First-principles data

| formula | symmetry | case | functional | remark | result | experiment |
|---|---|---|---|---|---|---|
| monoclinic AgCu5Sn2 | Pm, #6 | +2.4% [001] uniaxial strain | LDA | - | density of electronic states g(E) within roughly 0.2 eV on either side of the Fermi level 0.247 states/eV per atom; energy difference ΔE with respect to the unstrained lattice 1.500 meV/atom; longitudinal stress in uniaxial tension (+) or compression (−) 1.530 GPa | - |
| TiTa2NbC4 | Cm | - | SevenNet-l3i5 (machine-learned potential) | - | K0 298 GPa | - |
| trigonal PbVCO | P3m1, #156 | - | r²SCAN | - | density of states at the Fermi level 0.168 states/eV per atom; average Fermi velocity 6.238 10⁵ m/s | - |
| monoclinic ZrPt2NiGe4 | Pm, #6 | - | GGA-PBE | - | volume 17.3 Å³ per atom | - |
| rhombohedral BiAlO3 | R3c | - | rSCAN | doubtful: it includes the strain energy of another functional's geometry | formation energy per atom -2.26 eV atom⁻¹ | - |
| tetragonal Rb3TaO8 | I-42m, #121 | -1.2% [100] uniaxial strain | r²SCAN | - | volume 16.7 Å³ per atom | unstrained Rb3TaO8 (I-42m): volume 16.76 Å³/atom (diffraction) |
| hexagonal indium monoarsenide (InAs) | P63/mmc, #194 | - | GGA-PBE | - | K0 59 GPa | InAs (zincblende, F-43m): bulk modulus 60 GPa |
| monoclinic In5GaSbAs5 | Cm, #8 | - | GGA-PBEsol | - | average nearest-neighbor distance at the 4-coordinate Sb site 2.733 Å | - |